Simulation summary

Formula & Space group & Case & observed & Theory & Result \\
\hline
α-quartz silicon(IV) oxide (10-11) & - & - & SiO2 (amorphous): ionisation energy = 9.4 eV & r2SCAN & valence band maximum below the vacuum level 8.32 eV \\
Ru4Zr2ScEr (113) & P4/mmm & - & - & r2SCAN & work function Φ 3.71 eV \\
Mg2YBaLi3Sb4 & P3m1 & - & - & HSE06 & theoretical direct band gap 1.50 eV \\
Ag5Te4 & Pmm2 & - & - & r2SCAN & degree of current spin polarization (negative when minority-spin dominated) 0.00 %; ω_p,min over all directions 2.71 eV; intraband plasma frequency maximised over crystal directions 3.93 eV; ρλ product 20.4 10⁻¹⁶ Ω m²; ρλ figure of merit along the optimum axis 16.5 10⁻¹⁶ Ω m²; (ρλ)_max (worst axis) 31.9 10⁻¹⁶ Ω m² \\
ScMgCaN2 & P3m1 & spin-orbit: if heavy & - & r2SCAN & electron-phonon resistivity at 300 K along the direction of highest conductivity 15.22 μΩ-cm; ratio of the resistivity along the least conductive direction to that along the most conductive 21.56; ρ_ph(77 K) from Ziman's formula (r2SCAN, with any SOC correction) 1.57 μΩ-cm; relative increase in electron-phonon resistivity with temperature at 300 K in r²SCAN (spin-orbit correction included, if any) 0.427 % per K; electron transport relaxation time τ_tr at 300 K (Drude model, r2SCAN, incl. any SOC correction) 31.9 fs; r²SCAN intraband plasma frequency with spin-orbit coupling correction, if any 2.62 eV \\
AlGaZnSiAs4 & I-4 & - & - & r²SCANh & E_form -0.43 eV/atom \\
Sn2As5 & C2/m & - & - & r2SCAN & density 5.28 g cm⁻³; energy above the lowest-energy combination of other phases 22 meV per atom; cohesive energy 3.01 eV/atom \\
ZnCdMg2Se4 (110) & I-42m & - & - & r²SCAN+rVV10 & specific surface energy 0.57 J/m^2 \\
LiAl2TaN4 & Pmn21 & - & - & DD-r²SCANH with spin-orbit coupling & theoretical E_gap 5.34 eV \\
AgNi2TeO6 & P1 & - & - & r²SCAN+U & magnetic moment 0.10 μB/atom \\
LuLa3BaSi3O13 & P21 & - & - & r2SCAN & shear modulus μ 55 GPa; modulus of elasticity in tension 144 GPa \\
Rb3As9P2 & Pbcn & - & - & r²SCAN+rVV10 & volume per atom 31.6 A^3/atom \\
Sr6NiIn2 & P-62m & - & - & PBEsol & volume per atom 35.5 A^3/atom \\
ZnAg2SiTe4 & I-4 & temperature: 300, bands: hse06, carriers: electrons, doping: 19 & - & phonons at Γ and the response to a field (r²SCAN+rVV10) & total (electronic + ionic) dielectric constant passed to AMSET 11.1; effective polar optical phonon energy 21 meV \\
Fr2Si4O9 & P-1 & - & - & r2SCAN & magnetic moment 0.00 μB/atom \\
CaSr2P2 & Cmc21 & - & - & r²SCAN+rVV10 & maximum directional lattice thermal conductivity at 300 K from the Boltzmann transport equation with r2SCAN 2.36 W/(m·K) \\
SnGa2MgAs4 & I-4 & - & - & r²SCAN+rVV10 & bulk modulus K 64 GPa \\
TbNbO4 & C2/c & - & - & first-order quasi-harmonic phonons in HSE06 (with r²SCAN's k-mesh correction) & fraction of the positive contribution to thermal expansion canceled by modes with negative Grüneisen parameters at 300 K (HSE06) 0.00 %; linear thermal expansion coefficient along the a axis at 300 K (HSE06) 17.9 ×10⁻⁶ K⁻¹; thermal expansion coefficient along the b axis at 300 K (HSE06) 13.4 ×10⁻⁶ K⁻¹; thermal expansion coefficient along the c axis at 300 K (HSE06) -1.9 ×10⁻⁶ K⁻¹; HSE06 minimum directional coefficient of thermal expansion α_min at 300 K -15.6 ×10⁻⁶ K⁻¹; maximum linear thermal expansion coefficient over all directions at 300 K (HSE06) 35.0 ×10⁻⁶ K⁻¹ \\
orthorhombic Ni3Sb & - & - & volume = 13.02 Å³/atom (diffraction) & r2SCAN & volume per atom 12.5 A^3/atom \\
Y2PaTc2 & C2/c & - & - & PBEsol & shear modulus μ 45 GPa; modulus of elasticity in tension 118 GPa \\
GeSe & R-3m & - & GeSe (Pnma): cohesive energy = 642 kJ/mol (heats of formation); GeSe (orthorhombic, Pnma): density = 5.6 g/cm³ (298 K) & r²SCAN+rVV10 & density 5.27 g cm⁻³; cohesive energy 3.62 eV/atom; density of states at the Fermi level 0.027 per eV per atom \\
MgS2 & Pa-3 & wavelength: 193 & - & HSE06 with independent particles, at long wavelengths & independent-particle refractive index n(λ → ∞) from the HSE06 band structure 2.24; static-limit birefringence Δn(0) at the HSE06 independent-particle level 0.000 \\
BeCd4S5 & I-4 & - & - & r²SCAN, Reuss's bound at 300 K & r2SCAN Reuss-averaged bulk modulus at 300 K 64.5 GPa \\
BePtOsSi & P21 & - & - & r2SCAN & shear modulus μ 100 GPa; modulus of elasticity in tension 263 GPa \\